Simulation summary

HSE06+BSE gives NaScTi$_2$O$_6$ in R3, rhombohedral a binding energy of the lowest direct exciton of 0.937 eV, an energy of the lowest bright exciton of 4.093 eV and a refractive index at 589 nm with excitons of 2.344. DD-r²SCANH+SOC gives BaZnOSe in P6$_3$mc, hexagonal (fixed BaZnOS cell) a computed band gap of 4.00 eV. PET-OMAD-S (machine-learned potential) predicts that Mg$_2$SeS in P3m1, trigonal (SL with (m, n) = (1, 1)) has a volume of 24.3 Å³/atom. PBEsol+SOC predicts that YAg$_5$ in F$\bar{4}$3m, cubic has a density of states within about 0.2 eV of the Fermi level of 0.551 states/eV per atom. PBEsol gives CaCd$_5$P$_4$ in P$\bar{3}$m1, trigonal (fixed CaMg$_5$P$_4$ cell) a density of states within about 0.2 eV of the Fermi level of 0.092 states/eV per atom. r²SCAN predicts that ZnSnSb2 in P-4m2 has a volume of 31.5 Å³/atom. CHGNet 0.3.0 (machine-learned potential) predicts that YAgSeS in P3m1, trigonal (-0.5% isotropic strain within the (0001) plane) has a volume of 25.2 Å³/atom. PBEsol gives GaAl$_3$As$_4$ in P$\bar{4}$3m, cubic a lowest optical phonon at the zone centre (negative if imaginary) of 79.49 cm⁻¹, a mean lattice thermal conductivity at 300 K of 40.70 W/(m K) and a mean lattice thermal conductivity at 300 K with a single isotope of each element of 41.09 W/(m K). HISS gives TaV$_3$C$_4$ in Pm$\bar{3}$m, cubic a bulk modulus of 359 GPa. SevenNet-0 (machine-learned potential) gives Ba$_2$ZnSi in Amm2, orthorhombic (remark: without LO-TO splitting) a top optical phonon of 215 cm-1. PET-OMAD-S (machine-learned potential) gives Cd$_6$Si$_2$N in Fm$\bar{3}$m, cubic a lowest optical phonon at the zone centre (negative if imaginary) of -49.52 cm⁻¹. PET-OMat-S (machine-learned potential) predicts that Al$_2$STe$_2$ in Imm2, orthorhombic has a bulk modulus of 19 GPa. PBEsol predicts that Ta$_3$TiVN$_5$ in P3m1, trigonal has a volume of 10.0 Å³/atom. HSE12s gives LuNi$_4$Ge in F$\bar{4}$3m, cubic a density of states within about 0.2 eV of the Fermi level of 0.488 states/eV per atom, an elastic constant C11 of 183.8 GPa, an elastic constant C12 of 140.3 GPa and an elastic constant C44 of -153.4 GPa. HSE06 gives SrPdAuSi$_2$ in I$\bar{4}$m2, tetragonal (under uniaxial strain of +2.4% in the [110] direction, other dimensions fixed) a computed band gap of 0.00 eV. PBEsol predicts that SrMgZn$_2$Ga in Imm2, orthorhombic has a lowest optical phonon at the zone centre (negative if imaginary) of 92.25 cm⁻¹, an electron-phonon coupling constant λ of 0.496 and an electrons' mean free path at 300 K of 6.664 nm. rVV10 gives Sb4Se3 in R-3m a volume of 29.7 Å³/atom. r²SCAN gives Ru$_3$As$_7$P$_5$ in P1, triclinic an energy of formation of -0.33 eV/atom. r²SCAN predicts that alpha-dilithium oxide (+2.4% isotropic strain within the (110) plane) (remark: without LO-TO splitting) has a top optical phonon of 536 cm-1. Experimentally, unstrained Li2O (antifluorite, Fm-3m) has a highest zone-centre phonon of 520 cm⁻¹ (powder, Raman spectroscopy). DD-r²SCANH predicts that LaAlSb2S6 in R3m has a computed smallest direct gap of 1.613 eV. PBEsol predicts that Ba2Ag2S2Se in C2/m (-1.5% biaxial strain in the (001) plane) (remark: without LO-TO splitting) has a top optical phonon of 267 cm-1. SevenNet-0 (machine-learned potential) predicts that cubic ferrosoferric oxide (-3% uniaxial strain parallel to [001]) has a volume of 11.1 Å³/atom. When unstrained Fe3O4 (Fd-3m) is measured, the volume is 10.56 Å³/atom (diffraction). MACE-MPA-0 (machine-learned potential) predicts that CsKAgSb in P2$_1$/m, monoclinic has an energy of formation of -0.40 eV/atom. TASK predicts that CsZn2BO3Cl2 in R32 (-1% biaxial strain parallel to (0001)) has a computed smallest direct gap of 6.469 eV. PBEsol predicts that V$_2$Al in I4/mmm, tetragonal has a bulk modulus of 160 GPa. r²SCAN gives SrPt$_3$In$_2$ in P6/mmm, hexagonal (fixed SrPt$_3$Al$_2$ cell) (remark: doubtful) a density of states within about 0.2 eV of the Fermi level of 0.277 states/eV per atom. PBEsol predicts that MgCd$_2$Sn in P4/mmm, tetragonal (remark: doubtful) has a mean Fermi velocity of 11.74 10⁵ m/s. PBEsol gives BaMg2AsBi in P3m1 an energy of formation of -0.77 eV/atom. PBEsol gives RbNaMg$_2$P$_2$ in P4mm, tetragonal (remark: doubtful) a mean electronic relative permittivity of 6.729 and a long-wavelength refractive index (mean over directions) of 2.594. r²SCAN gives Co$_5$Si in Cmmm, orthorhombic (remark: doubtful; without LO-TO splitting) a top optical phonon of 315 cm-1. r²SCAN+SOC predicts that alpha-titanium aluminium carbide 312 has a density of states within about 0.4 eV of the Fermi level of 0.300 states/eV per atom. MACE-MPA-0+D3(BJ) (machine-learned potential) predicts that Rb$_2$InLaI$_6$ in R3, rhombohedral (pressure: 1 GPa) (remark: doubtful: it relaxed to a cell whose proportions differ from the given one's by over 8%) has a volume of 43.2 Å³/atom.